Simulation summary

Formula  Space group  System  experiment  Theory  Remark  Result
HfSnS3O  Cm  -  -  DFT-r2SCAN  -  mean atomic volume 20.9 A^3/atom
monoclinic ordered HfGe₀.₅Si₀.₅O₄  Pm, no. 6  -  -  DFT-PBEsol  -  computed minimum direct energy gap 2.561 eV
cubic Ti₂NbPt  Fm3̄m, no. 225  -  -  DFT-PBE  without LO-TO splitting  top zone-centre optical mode 240 cm^-1
trigonal ordered Hg₀.₅Zn₀.₅Se₀.₅Te₀.₂₅S₀.₂₅  P3m1, no. 156  -  -  Stillinger-Weber (force field)  -  mean atomic volume 25.8 A^3/atom
rhombohedral Sb  R3̄m, no. 166  at a pressure of 1.5 GPa  -  PET-OMat-S (machine-learned potential)  -  lowest optical phonon frequency at Γ (imaginary shown as negative) 106.7 cm^-1
D019 Fe₃Sn  -  magnetic moments reversed on every other (0001) plane  Fe3Sn (D0_19, P63/mmc): ordered moment 2.27 μB (for Fe, 77 K)  MS2  -  average DOS within approximately ±0.2 eV of the Fermi level 0.738 states/eV per atom; maximum local spin moment 2.173 Bohr magnetons
cubic NaIn₅S₈  F4̄3m, no. 216  -  -  PET-MAD-S 1.6 (machine-learned potential)  -  mean atomic volume 23.5 A^3/atom
tetragonal ZrAl₃  -  -  C11 208.8 GPa (295 K), C12 70.5 GPa (295 K), C13 49.1 GPa (295 K), C33 208.3 GPa (295 K), C44 87.2 GPa (295 K)  EAM (force field)  -  C11 69.61 GPa; C12 77.22 GPa; C13 62.14 GPa; C33 66.67 GPa; C44 8.99 GPa
orthorhombic PbGe₃  Cmcm, no. 63  -  -  DFT-r2SCAN  -  computed band gap 0.00 eV
orthorhombic WCo₇  Pmm2, no. 25  -  -  MACE-MPA-0 (machine-learned potential)  -  formation enthalpy 0.06 eV/atom
tetragonal ordered Sc₀.₅Ga₀.₂₅Al₀.₂₅N  P4/mmm, no. 123  -  -  DFT-PBEsol  -  mean atomic volume 10.2 A^3/atom
Al3B5N8  Pmm2  -  -  rev-vdW-DF2  doubtful  harmonic mean of the directional hole effective masses 1.100 m₀
tetragonal InGa₂As₂Sb  I4̄m2, no. 119  -  -  DFT-PBEsol  -  formation enthalpy -0.18 eV/atom
cubic ordered SrZr₀.₅Ti₀.₅O₃  Fm3̄m, no. 225  -  -  PBE0  -  computed band gap 4.75 eV
tetragonal PtCuAl  I4mm, no. 107  -  -  DFT-PBEsol  -  mean atomic volume 13.4 A^3/atom
rock-salt NaBr  -  +1.2% biaxial strain parallel to (001)  -  PBE+D3(BJ)  -  total energy per atom referenced to zero strain 1.220 meV/atom; average in-plane stress (tensile positive) 0.638 GPa